Calculations on B4 Mg3 (space group R3̄m) with revTPSS yield a net magnetic moment μ of 0.00 μ_B/atom. With HSE06, as a correction to r2SCAN+rVV10, we obtain for K2 Sr8 Te9 (0001) (space group R3̄m) a HSE06 E_vac − E_VBM at the most stable surface of 1.59 eV and a HSE06 electron affinity of -0.89 eV. Calculations on NaZr2S3 (space group P-3m1) with r2SCAN yield a net magnetic moment μ of 0.00 μ_B/atom. Calculations on K2Ba4Ni5TeO18 (space group P-3m1) with r2SCAN+U yield a volumetric mass density of 5.42 g/cm^3 and an energy relative to competing phases of 43 meV per atom. Calculations on Co12 Ir23 Zn13 (space group P3m1) with r2SCAN (remark: the magnetic order is undecided) yield a net magnetic moment μ of 0.00 μ_B/atom. Calculations on Al5 La7 O24 Ti3 (space group R3) with HSE06 yield an enthalpy of formation of -3.42 eV per atom. With HSE06, we obtain for Y10O9(O2)6 (space group P-1) a calculated lowest direct bandgap of 5.45 eV. With r2SCAN+rVV10, we obtain for Zr4Se7S (space group P3m1) a modulus of rigidity of 24 GPa and a Young modulus of 58 GPa. With r2SCAN, we obtain for Cr4 La11 N20 Th1 (space group P422) a net magnetic moment μ of 0.00 μ_B/atom. With r2SCAN, we obtain for Ac1 Al2 La2 N3 (space group I4/mmm) a calculated band-gap energy of 0.00 eV. Calculations on Ba1 P2 Si1 (space group C2/c) with r2SCANh yield a volume per atom of 25.4 Å³ per atom. Calculations on In1 Te1 (space group R3m) with r2SCAN+rVV10 yield a volumetric mass density of 5.63 g/cm^3, an energy relative to competing phases of -41 meV per atom and a cohesive energy of the solid of 3.01 eV per atom. When In1 Te1 (tetragonal, I4/mcm) is measured, the density is 6.29 g/cm³. With r2SCAN, we obtain for SrLa2O4 (space group Pnma) a calculated band-gap energy of 3.71 eV. With HSE06, we obtain for Mg6SbAsN2 (space group P4/mmm) a calculated band-gap energy of 1.82 eV. Calculations on Al1 In2 Sb3 (space group P4₂/mnm) with r2SCAN+rVV10 yield a volumetric mass density of 4.99 g/cm^3, an energy relative to competing phases of 82 meV per atom and a cohesive energy of the solid of 3.04 eV per atom. Calculations on B4 C4 Nd5 S5 (space group Cmce) with r2SCAN+rVV10 (remark: 4f moments left out) yield a net magnetic moment μ of 0.00 μ_B/atom. Calculations on N2 Pd2 Zr3 (101̄4) (space group R3̄m) with PBEsol yield a specific surface energy of 1.41 J/m^2. Calculations on Mg4In2N (space group I41/amd) with revTPSS yield a volumetric mass density of 4.46 g/cm^3 and a DOS at the Fermi level of 0.14 per eV per atom. Calculations on Ge2 Ir2 K1 (0 0 1) (space group I4/mmm) with RPBE (remark: relaxed again to a c axis 11% longer than its try's) yield an E_ads of CO (RPBE) of -0.22 eV. With r2SCAN, we obtain for a neutral N vacancy defect in Hf1 Mn2 N1 (space group P4/nmm) (N-rich) a ΔE_f of 3.53 eV. Calculations on O4 Th1 Zr1 (0 1 0) (space group C2/c) with r2SCAN yield a specific surface energy of 1.10 J/m^2. With r2SCAN, we obtain for a neutral Ir vacancy defect in Al18 Ir19 Si24 (space group I4/mmm) (Ir-rich) a ΔE_f of 0.36 eV. Calculations on Ga2 Y1 (101̄2) (space group P6/mmm) with r2SCAN yield a specific surface energy of 1.39 J/m^2. With r2SCAN, we obtain for double perovskite La₂MgSnO₆ a modulus of rigidity of 78 GPa and a Young modulus of 198 GPa. With r2SCAN, we obtain for RbPbBiTeO6 (space group Pmn21) an energy relative to competing phases of 5 meV per atom. Calculations on N8 Sc6 W1 (space group R3m) with r2SCAN yield a net magnetic moment μ of 0.00 μ_B/atom. Calculations on In1 S1 (space group Pnnm) with HSE06 yield a calculated lowest direct bandgap of 2.65 eV, a volumetric mass density of 4.77 g/cm^3 and an energy relative to competing phases of 18 meV per atom. In the lab, In1 S1 (Pnnm) shows a smallest direct gap of 2.58 eV (orthorhombic, single crystal, 10 K, optical absorption) and a density of 5.2 g/cm³ (orthorhombic, 298 K). Calculations on O8 Sn3 Zr1 (1 0 0) (space group P2/m) with r2SCAN yield a specific surface energy of 1.36 J/m^2. With r2SCAN0, we obtain for Al5 F18 Mn1 (space group P1̄) (remark: the magnetic order is undecided) a net magnetic moment μ of 0.17 μ_B/atom. With HSE06, we obtain for Al16 Li16 S2 Se37 Zn8 (space group P1) a calculated band-gap energy of 3.18 eV. With r2SCAN, we obtain for Al2 Te3 (space group P6₁) a bulk elastic modulus of 26 GPa. Calculations on C1 Nb2 (space group P3̄m1) with r2SCAN yield a modulus of rigidity of 96 GPa and a Young modulus of 252 GPa.